{"formula": "trigonal ordered Sn0.5Si0.5C (11-20)", "sg": "No. 156", "case": "thickness t = 6.7 Å", "xc": "PBE", "electron affinity [eV]": 4.3}
{"formula": "orthorhombic HfBaTe3 (100)", "sg": "No. 62", "case": "thickness t = 16.1 Å", "xc": "PBEsol", "electron affinity [eV]": 4.4}
{"formula": "trigonal CSi2 (11-20)", "sg": "No. 156", "case": "thickness t = 6.4 Å", "xc": "LDA", "electron affinity [eV]": 5.0}
{"formula": "r-BN", "case": "isolated sheet, 1 monolayer", "xc": "r²SCAN", "electron affinity [eV]": 0.8, "experiment": "BN (cubic, F-43m): electron affinity = -0.3 eV"}
{"formula": "tetragonal TiCdCu2S4 (100)", "sg": "No. 121", "case": "thickness t = 10.9 Å", "xc": "PBEsol", "electron affinity [eV]": 5.5}
{"formula": "trigonal ordered GaTe0.5Se0.5", "sg": "No. 164", "case": "isolated sheet, 1 monolayer", "xc": "HSE06@PBE", "remark": "doubtful", "electron affinity [eV]": 3.9}
{"formula": "tetragonal BiMgK (100)", "sg": "No. 129", "case": "thickness t = 7.3 Å", "xc": "r²SCAN", "electron affinity [eV]": 3.0}
{"formula": "orthorhombic ordered Sn0.5Ge0.5N (010)", "sg": "No. 46", "case": "thickness t = 11.7 Å", "xc": "WC", "electron affinity [eV]": 3.9}
{"formula": "monoclinic GaInSc2N4 (010)", "sg": "No. 11", "case": "thickness t = 6.3 Å", "xc": "PBEsol", "electron affinity [eV]": 3.5}
{"formula": "monoclinic ZrO2 (001)", "case": "thickness t = 10.4 Å", "xc": "LDA", "electron affinity [eV]": 3.9, "experiment": "ZrO2 (phase not stated): electron affinity = 2.07 eV"}
{"formula": "Ge4H", "case": "isolated sheet, Br substituted for the outermost H atoms", "xc": "rSCAN", "electron affinity [eV]": 5.2}
{"formula": "α-GeS", "case": "isolated sheet, 2 monolayers", "xc": "LDA", "electron affinity [eV]": 3.9, "experiment": "GeS (Pnma): electron affinity = 4.11 eV (photoemission ionisation energy minus band gap)"}
{"formula": "tetragonal MgH2 (001)", "case": "thickness t = 9.0 Å", "xc": "PBE", "electron affinity [eV]": 2.0}
{"formula": "monoclinic PtSn2ZrSe8", "sg": "No. 10", "case": "isolated sheet, 1 monolayer", "xc": "r2SCAN+D3(BJ)", "electron affinity [eV]": 5.5}
{"formula": "GaAlTe2", "sg": "P3m1", "case": "sheet, 1 layer", "xc": "HSE06@PBE", "remark": "doubtful", "electron affinity [eV]": 3.4}
{"formula": "Sr2PbO4-type SnCd2O4 (010)", "case": "thickness t = 5.0 Å", "xc": "PBEsol", "electron affinity [eV]": 4.8}